Calculations on Mg4Se3Te (Cm) with r²SCAN yield a static dielectric constant of 7.0. With GGA-PBEsol, we obtain for NiPt2Au9 (C2/m) (-1.5% biaxial strain in the (001) plane) a volume of 16.0 Å³/atom. Calculations on KCdSbCl6 (P312) (-1% biaxial strain in the (0001) plane) with r²SCAN yield a strain normal to the (0001) plane of 1.646 %. Calculations on PbZnSe2 (Cm) with r2SCAN+rVV10 yield a volume of 28.5 Å³/atom. Calculations on orthorhombic Mg6GaSn (Amm2) with r2SCAN+SOC yield a density of states within about 0.2 eV of the Fermi level of 0.311 states/eV per atom. With r²SCAN, we obtain for rhombohedral CsScS2 (R3m) a mean electronic relative permittivity of 5.295, a long-wavelength refractive index (mean over directions) of 2.301 and a birefringence (extraordinary less ordinary index) of -0.188. Measurements on unstrained RuGe (B20 cubic, P213) find a band gap of 0.15 eV (ceramic, electrical resistivity). With HSE12s, we obtain for B20 RuGe (P213) (+2% uniaxial strain along [111], other dimensions held) a calculated smallest direct gap of 0.708 eV, an energy relative to the unstrained cell of 6.708 meV/atom and a uniaxial stress, positive in tension of 7.738 GPa. Calculations on cubic SrCaMgGa (F-43m) with HSE yield a lowest optical phonon at the zone centre (negative if imaginary) of 78.26 cm⁻¹. With HSE12s, we obtain for HfSnS4 (C2/m) a calculated band gap of 1.06 eV. With GFN1-xTB (tight binding), we obtain for tetragonal Al4NPAs2 (P-42m) a lowest optical phonon at the zone centre (negative if imaginary) of 74.51 cm⁻¹. With GGA-PBEsol, we obtain for monoclinic FrAgCu2Se2 (C2/m) (+2% biaxial strain in the (010) plane, other dimensions held) (remark: without LO-TO splitting) a highest zone-center phonon of 328 cm-1. Calculations on orthorhombic LaPd2Pt2Ag (Imm2) with r²SCAN yield a formation energy of -0.69 eV/atom. Calculations on tetragonal ZnAlBO4 (I-4) (at 12 GPa) with r²SCAN yield a change in volume of -6.503 %. With GGA-PBEsol, we obtain for cubic CdRhNiHg (F-43m) a bulk modulus of 157 GPa. With HSE06+D3, we obtain for Ga2TeSe (P-6m2) (-1.2% uniaxial strain along [11-20]) a lattice constant c of 16.69 Å, a density of 5.210 g/cm³, a mean distance to the nearest neighbour of 2.501 Å, a shortest distance from Se to its first shell of neighbours of 2.499 Å, a longest distance from Se to its first shell of neighbours of 2.511 Å and a mean transverse strain of 0.164 %. With WC, we obtain for MgSc3N (Pm-3m) a density of states within about 0.2 eV of the Fermi level of 1.173 states/eV per atom.